DFT results

rev-vdW-DF2 run on antifluorite Na2O finished: volume = 14.2 Å³ per atom; vs experimental value: volume 14.25 Å³/atom (diffraction)
DFT (PBEsol) run on CdAg2S2 (P-3m1) finished: stiffness matrix element C44 = 30.12 GPa, ν (Hill average) = 0.438
DFT (PBE) run on SnCa (Cmcm) finished: mean density of states in a window of roughly ±0.2 eV centred on E_F = 0.507 states/eV per atom, average electron speed at the Fermi level = 4.269 10⁵ m/s
DFT (PBEsol) run on fluorite-type CoSi2 (Fm-3m) finished: volume = 12.5 Å³ per atom; vs experimental value: volume 12.87 Å³/atom (diffraction)
GFN1-xTB (tight binding) run on ordered In0.5Al0.5P0.5As0.5 (P3m1), +0.75% biaxial strain parallel to (0001) finished: volume = 24.0 Å³ per atom
DFT (PBEsol) run on TiZr2NbN4 (P-6m2), on the lattice of HfZr2NbN4 finished: 300 K lattice-scattering resistivity in the basal plane = 101.6 uOhm cm, phonon-limited electrical resistivity ρ_c at room temperature = 25.52 uOhm cm, EPC constant λ = 0.729, electronic mean free path ℓ at room temperature = 3.043 nm
DFT (PBEsol) run on AlTi2C MAX phase (P6_3/mmc), P = 10 GPa finished: lattice parameter along the a axis = 2.980 angstrom, lattice parameter c = 13.34 angstrom, mass density = 4.363 g cm⁻³, mean distance to the closest neighbouring atom = 2.244 angstrom, shortest Ti–neighbor distance in the first coordination shell = 2.062 angstrom, maximum first-shell Ti–neighbour separation r_max = 2.062 angstrom; vs experimental value: AlTi2C (211 MAX phase, P63/mmc) at ambient pressure: density 4.1 g/cm³; AlTi2C (P63/mmc) at ambient pressure: a = 3.063, c = 13.645 Å (powder, X-ray diffraction)
DFT (r2SCAN) run on B1 LaS, P = 0.5 GPa finished: volume = 25.4 Å³ per atom; vs experimental value: LaS (Fm-3m) at ambient pressure: volume 25.08 Å³/atom (diffraction)
PET-OMAD-S (machine-learned potential) run on MoWTaP3 (P-6) finished: volume = 14.6 Å³ per atom
DFT (r2SCAN) run on TaNb (Pm-3m), on the lattice of TaMo finished: EPC constant λ = 1.100, electronic mean free path ℓ at room temperature = 3.534 nm; vs experimental value: unstrained TaNb (alloy, Im-3m): electron–phonon coupling constant 0.708 (by McMillan's formula)
SevenNet-l3i5 (machine-learned potential) run on ordered Ga0.5Al0.5Sb (C222) (remark: without LO-TO splitting) finished: highest optical phonon frequency at Γ = 211 cm^-1
DFT (r2SCAN) run on GaIn2N3 (P-3m1), +3% biaxial strain parallel to (0001) finished: strain energy = 26.75 meV/atom, average in-plane normal stress (+ tensile, − compressive) = 11.95 GPa
DFT (PBEsol) run on NiRuSi2 (P4/mmm) finished: θ_D from the mean sound velocity = 477.9 K
DFT (PBEsol) run on Al2Mo (P6/mmm) finished: bulk modulus B_0 = 163 GPa
DFT (PBEsol) run on WGeC2 (R3m) finished: E_form = 0.61 eV atom⁻¹
HSE06@PBE run on antifluorite Li2Te, P = 4.5 GPa finished: calculated lowest direct bandgap = 4.610 eV